CsH2PO4 (P21/m): theory against experiment

Formation energy
- calculated, DFT (PBEsol): -1.926 eV/atom
- calculated, vdW-DF2: -1.837 eV/atom
- calculated, MACE-MPA-0+D3(BJ) (machine-learned potential): -2.064 eV/atom
- calculated, BEEF-vdW: -1.797 eV/atom
- calculated, AM05: -1.907 eV/atom
- calculated, optB88-vdW: -1.926 eV/atom
- calculated, rVV10: -1.885 eV/atom
- calculated, HSE06+D3: -1.963 eV/atom
- calculated, HSE06 hybrid DFT: -1.903 eV/atom
- calculated, PBE0: -1.909 eV/atom
- calculated, PBE+D3: -1.878 eV/atom
- calculated, DFT-LDA: -2.146 eV/atom
- calculated, r2SCAN meta-GGA: -1.959 eV/atom
- calculated, DFT (PBE): -1.831 eV/atom
- measured: -374 kcal/mol, or -2.027 eV/atom (formation enthalpy, 298 K)

Density
- calculated, r2SCAN meta-GGA: 3.288 g/cm³
- calculated, r2SCAN+rVV10: 3.42 g/cm³
- calculated, DFT (PBEsol): 3.317 g/cm³
- calculated, DFT (PBE): 3.084 g/cm³
- measured: 3.2 g/cm³ (monoclinic)

Volume
- calculated, PBE0: 15.01 Å³/atom
- calculated, DFT-LDA: 13.46 Å³/atom
- calculated, RPBE: 16.84 Å³/atom
- calculated, B3LYP: 15.56 Å³/atom
- calculated, rVV10: 14.32 Å³/atom
- calculated, r2SCAN meta-GGA: 14.51 Å³/atom
- calculated, HSEsol: 14.3 Å³/atom
- calculated, DFT (PBEsol): 14.47 Å³/atom
- calculated, vdW-DF-cx: 14.38 Å³/atom
- calculated, vdW-DF3-opt2: 14.16 Å³/atom
- calculated, HSE06 hybrid DFT: 15.03 Å³/atom
- calculated, rev-vdW-DF2: 14.38 Å³/atom
- calculated, DFT (PBE): 15.47 Å³/atom
- calculated, revTPSS: 15.25 Å³/atom
- measured: 14.67 Å³/atom (diffraction)